| Formula | Symmetry | Method | Computed lowest direct bandgap [eV] | measured |
|---|---|---|---|---|
| α-PbO2-type O₂Sn | - | GLLB-SC | 3.571 | O2Sn (Pbcn): band gap 3.74 eV (film, optical transmission) |
| Sr3Se2Te | P-3m1 | HSE | 3.208 | - |
| Be₃CdSe₂Te₂ | R3m, No. 160 | r²SCAN | 2.072 | - |
| Ga₂Na₂SSe₃ | C2, No. 5 | HSE | 3.033 | - |